Computed values

- LiAlSi2O6 (space group C2/c): RPBE isotropic shear modulus 68.3 GPa, polycrystalline Young's modulus E 172 GPa, ν_iso 0.256, elastic stiffness coefficient c11 185 GPa, elastic stiffness coefficient c12 67.3 GPa, elastic stiffness coefficient c13 90.0 GPa [experiment: shear modulus 72 GPa (spodumene, single crystal, 298 K, isotropic average), Poisson's ratio 0.26 (spodumene, isotropic Voigt-Reuss-Hill average from single-crystal elastic constants); LiAlSi2O6 (keatite type, P41212): Young's modulus 118 GPa (ceramic)]
- TbIG (terbium iron garnet): DFT-HSE06 isotropic shear modulus 79.6 GPa, polycrystalline Young's modulus E 206 GPa, ν_iso 0.294, elastic stiffness coefficient c11 275 GPa, elastic stiffness coefficient c12 113 GPa, elastic stiffness coefficient c13 113 GPa
- indium nitride: BLYP isotropic shear modulus 54.3 GPa, polycrystalline Young's modulus E 139 GPa, ν_iso 0.284, elastic stiffness coefficient c11 187 GPa, elastic stiffness coefficient c12 77.3 GPa, elastic stiffness coefficient c13 60.8 GPa [experiment: C12 104 GPa (298 K); InN (P63mc): C11 225 GPa (film, grazing-incidence inelastic x-ray scattering), C13 108 GPa (film, grazing-incidence inelastic x-ray scattering)]
- rhombohedral praseodymium aluminate: DFT-PBE isotropic shear modulus 115 GPa, polycrystalline Young's modulus E 286 GPa, ν_iso 0.241, elastic stiffness coefficient c11 342 GPa, elastic stiffness coefficient c12 121 GPa, elastic stiffness coefficient c13 86.8 GPa